DFT results

At the SOGGA11 level, Cu<sub>2</sub>In in Cmcm, orthorhombic (remark: doubtful) shows a relative total energy (Fd-3m phase taken as zero) of 29.78 meV/atom.

At the DFT-r2SCAN level, HfNbInAl in P4mm, tetragonal shows a phonon-limited in-plane resistivity ρ<sub>ab</sub> at 300 K of 16.49 micro-ohm cm, a phonon contribution to the c-axis resistivity at 300 K of 26.44 micro-ohm cm, an electron-phonon coupling parameter of 0.256 and an electron mean free path (EMFP) at 300 K of 10.58 nm.

At the WC level, rock salt magnesium oxide (+1.5% uniaxial strain parallel to [111]) shows an E<sub>strained</sub> − E<sub>unstrained</sub> of 2.149 meV/atom and a uniaxial stress (+ tensile, − compressive) of 4.945 GPa.

At the DFT-HSE06 level, cobalt in Pm-3n, cubic shows a total magnetic moment per atom of 2.0 μB per atom. In experiments on Co (P63/mmc), the saturation moment per atom is 1.71 μB (298 K).

According to DFT-PBEsol, CoPdGe<sub>4</sub> in R-3m, rhombohedral (remark: without LO-TO splitting) has a highest-frequency Γ mode without LO–TO splitting of 247 1/cm.

At the DFT-PBEsol level, ordered Rb<sub>0.4</sub>Li<sub>0.6</sub>I in C2/m, monoclinic shows a mean electronic dielectric constant ε<sub>∞</sub> of 3.398 and a direction-averaged n(0) of 1.843.

According to DFT-PBEsol, Li<sub>2</sub>SnGeS<sub>4</sub> in Cm, monoclinic has an incompressibility of 30 GPa.

At the DFT-r2SCAN level, CoAlGe in P4/nmm, tetragonal (ε<sub>biax</sub> = +2% in the (110) plane) shows a softest optical mode frequency at q = 0 (negative if unstable) of 140.0 1/cm.

At the DFT (LDA) level, Al<sub>2</sub>Ga<sub>2</sub>N<sub>3</sub>As in Cm, monoclinic shows a calculated E<sub>g</sub> of 0.0 eV.

According to MACE-MPA-0 (machine-learned potential), Ru<sub>3</sub>Ga in I4/mmm, tetragonal has a Voigt–Reuss–Hill shear modulus of 75.91 GPa, a VRH Young's modulus of 205.2 GPa, an elastic modulus C<sub>11</sub> of 288.0 GPa, an elastic modulus C<sub>12</sub> of 191.0 GPa, an elastic modulus C<sub>13</sub> of 202.0 GPa and an elastic modulus C<sub>33</sub> of 305.0 GPa.

According to DFT-PBEsol, LiSn<sub>2</sub>I<sub>5</sub> in C2, monoclinic has a mean first-shell distance at the I site of 3.074 Å.

At the DFT-r2SCAN level, Al<sub>3</sub>B<sub>2</sub>P<sub>3</sub>N<sub>2</sub> in R3m, rhombohedral shows a formation energy from the elements of -0.3 eV/atom.

At the DFT-PBEsol level, Ba<sub>2</sub>CaS<sub>3</sub> in P-3m1, trigonal shows a volume per atom of 28 A^3/atom.

According to DFT-HSE06, Mg<sub>2</sub>Pd<sub>3</sub>Zn in P4/mmm, tetragonal has a formation energy from the elements of -0.8 eV/atom.

At the DFT-r2SCAN level, Ta<sub>3</sub>In in P4/mmm, tetragonal (+0.8% uniaxial strain parallel to [001]) shows a density of states within about 0.2 eV of the Fermi energy of 0.522 states/eV per atom, a mean magnitude of the group velocity on the Fermi surface of 4.036 10⁵ m/s, a Drude plasma energy ħω_p averaged over directions of 3.912 eV, a basal-plane Drude plasma energy ħω_p of 4.331 eV, a c-axis unscreened plasma energy of 2.896 eV and a (ρλ)_avg over directions of 16.45 10⁻¹⁶ Ω m².

At the DFT-HSE06 level, Y<sub>2</sub>Ga<sub>2</sub>AlAs<sub>5</sub> in R3m, rhombohedral shows a formation energy from the elements of -0.7 eV/atom.

According to DFT-r2SCAN, Be<sub>2</sub>CdHgTe<sub>4</sub> in I-4, tetragonal (remark: doubtful) has an electron effective mass m* of 0.19 mₑ.

At the DFT-r2SCAN level, Ruddlesden-Popper Ba<sub>2</sub>ZrO<sub>4</sub> (remark: without LO-TO splitting) shows a highest-frequency Γ mode without LO–TO splitting of 535 1/cm.

According to DFT-HSE06, Ni<sub>5</sub>SiAs in P4/mmm, tetragonal has an incompressibility of 203 GPa.

According to EV93, MgGa<sub>2</sub>HfO<sub>6</sub> in R3, rhombohedral (remark: doubtful) has a harmonic average of the effective mass of holes over crystal directions of 2.371 mₑ.

According to HSE12s, cobalt digermanide in Pnnm, orthorhombic (remark: without LO-TO splitting) has a highest-frequency Γ mode without LO–TO splitting of 323 1/cm.

According to PET-OMAD-S (machine-learned potential), Mo<sub>2</sub>RhPt in P4/mmm, tetragonal has an elastic modulus C<sub>44</sub> of 188.6 GPa, a Poisson's ratio from the Hill-averaged bulk and shear moduli of 0.258, a polycrystalline longitudinal sound velocity of 5.869 km s⁻¹, a transverse elastic wave velocity in the polycrystal of 3.352 km s⁻¹ and a Debye temperature Θ<sub>D</sub> from the average sound velocity of 454.5 K.

According to DFT-r2SCAN, bixbyite indium(III) oxide in Ia-3, cubic (ε<sub>biax</sub> = -1.5% in the (111) plane) has a volume per atom of 13 A^3/atom. As measured, unstrained In2O3 (Ia-3) has a volume of 12.94 Å³/atom (diffraction).

According to r2SCAN+D3(BJ), zirconium ditelluride in R-3m, rhombohedral (ε<sub>biax</sub> = -0.5% in the (0001) plane) has a softest optical mode frequency at q = 0 (negative if unstable) of 101.9 1/cm.